Computed values

With hybrid DFT (HSE06), we obtain for ZrMgN2 (P3m1) a computed bandgap energy of 3.33 eV. With hybrid DFT (HSE06), we obtain for CrAs2Se6 (R3) (ε_biax = +2.4% in the (0001) plane) a maximum local spin moment of 3.009 μB. Calculations on NiMn4Ta5 (P4/mmm) (P = 12 GPa) with DFT-PBEsol yield a computed bandgap energy of 0.00 eV. Calculations on orthorhombic lanthanum tantalate (-1.5% [100] uniaxial strain) with DFT-PBEsol yield an elastic strain energy of 3.163 meV/atom and a uniaxial stress (tension positive) of -4.787 GPa. Calculations on Na2AgBi3ZrS8 (C2/m) with PET-OMat-S (machine-learned potential) yield a formation energy from the elements of -0.77 eV per atom. With hybrid DFT (HSE06), we obtain for titanium (Fm-3m) a computed bandgap energy of 0.00 eV. As measured, Ti (P63/mmc) has a band gap of 0 eV (a metal, no gap). With hybrid DFT (HSE06), we obtain for TiCu2Se2Te (Imm2) (ε_biax = +1.5% in the (001) plane) a V/N of 24.0 Å³/atom. With DFT-PBEsol, we obtain for SrBiFeSnO6 (R3) (on the lattice of SrBiFeTiO6) a B0 of 178 GPa. With hybrid DFT (HSE06), we obtain for RhCoCuF6 (P312) a net magnetization of 0.33 Bohr magnetons per atom. Calculations on HgBe3Te4 (P-43m) with DFT-PBEsol yield a conduction-band effective mass of 0.14 mₑ. Calculations on CrAu3 (Pm-3m) with DFT (r2SCAN) yield an elastic stiffness constant C12 of 126.9 GPa, an elastic stiffness constant C44 of 32.34 GPa, a maximum local spin moment of 4.074 μB, an orbital magnetic moment of the most magnetic element of -0.025 μB, a VRH Poisson's ratio of 0.415 and a longitudinal wave velocity of the polycrystalline aggregate of 3.312 km/s. With HSE06+BSE, we obtain for zirconium germanate (I41/a) a binding energy of the lowest zero-momentum exciton of 0.502 eV, an optical gap (lowest bright exciton) of 5.466 eV and a refractive index at λ = 589 nm from the Bethe–Salpeter equation of 2.186. With DFT-PBEsol, we obtain for GaAlNp (P3m1) a density ρ of 10.30 g/cc, a mean NN distance of 2.733 Å, an a-axis lattice constant of 4.740 Å and a cell length c of 11.06 Å. With SevenNet-0 (machine-learned potential), we obtain for Pd5Co (P-6m2) (ε_biax = +0.8% in the (0001) plane) a V/N of 15.0 Å³/atom. With DFT (LDA), we obtain for Ag2Rb5KBr4 (C2/m) a conduction-band effective mass of 0.62 mₑ. Calculations on Cu3AgNi (Cm) with DFT-PBEsol yield a formation energy from the elements of 0.10 eV per atom. Calculations on InSbS3 (Cmc21) with PBEsol0 yield a computed min. direct gap of 2.445 eV. With DFT (LDA), we obtain for ordered Ga0.5Al0.5Se (I4/mcm) a formation energy from the elements of -0.59 eV per atom. With SOGGA, we obtain for Cs2LiCrH6 (P-3m1) (spins alternating (10-10) planes) a V/N of 16.1 Å³/atom. Calculations on NiIr2Ti (I-4m2) with PBEsol+DMFT yield a largest persistent d-electron local moment in the paramagnet of 0.099 μB, a largest instantaneous d-shell magnetic moment of 1.573 μB and a QP mass enhancement of 1.137. Calculations on TlBiCl6 (R-3m) with hybrid DFT (HSE06) yield a V/N of 34.9 Å³/atom. With PBEsol+DMFT, we obtain for dicalcium ruthenate (Cmce) (P = 4 GPa) a computed bandgap energy of 0.00 eV. With PET-OMAD-S (machine-learned potential), we obtain for CdHgZn6Te8 (Cm) a V/N of 29.6 Å³/atom. Calculations on Na2BaSiS3Se (P1) with hybrid DFT (HSE06) yield a photon energy at which the absorption coefficient reaches 10 μm⁻¹ of 4.754 eV, an optical reflectance for 589 nm light of 13.25 %, a refractive index at 589 nm of 2.145, an extinction coefficient κ (λ = 589 nm) of 0.000, a refractive index at 193 nm of 2.463 and an extinction coefficient κ (λ = 193 nm) of 1.323.